Computed values

With PBEsol, we obtain for the Hf-Pt compound Hf₅Pt₃ (P4̄m2, no. 115) an average volume per atom of 18 A^3/atom.
Calculations on Ca2TiO4 (I4/mmm) with r2SCAN (remark: doubtful) yield an average electron effective mass of 0.62 m₀.
With HSE06, we obtain for the scandium copper germanide Sc₂CuGe₃ (P6̄m2, no. 187) a computed band gap of 0.0 eV.
With MACE-MPA-0+D3(BJ) (machine-learned potential), we obtain for Sc3GaAl4N8 (Cm) an arithmetic mean of the Voigt and Reuss shear moduli of 68.35 GPa, a Hill Young's modulus E_H of 180.0 GPa, a Hill-averaged Poisson ratio of 0.317, a longitudinal wave velocity of the polycrystalline aggregate of 8.284 km s⁻¹, a polycrystalline transverse sound velocity of 4.288 km s⁻¹ and a Debye characteristic temperature from elastic data of 626.8 K.
With r2SCAN, we obtain for Nb2Mo5 (C2/m) (+3% biaxial strain in the (001) plane) a longest Mo bond length in the first coordination shell of 2.868 Å and a lattice strain Δd/d_0 of the (001) planes of -2.227 %.
Calculations on TiBr2Cl (Amm2) (+1% biaxial strain in the (100) plane, other dimensions held) with r²SCAN+D3(BJ) yield a strain energy E_s of 0.096 meV/atom and a mean in-plane normal stress in the tension-positive convention of 0.276 GPa.
With SCAN0, we obtain for the hafnium platinum sulfide Hf₃PtS₈ (P3̄m1, no. 164) a computed band gap of 2.4 eV.
Calculations on SrTaNO₂ (Pmc2₁, no. 26) with LC-ωPBE yield a computed band gap of 7.3 eV. Measurements on SrTaNO2 (alloy, I4/mcm) find a band gap of 2.11 eV.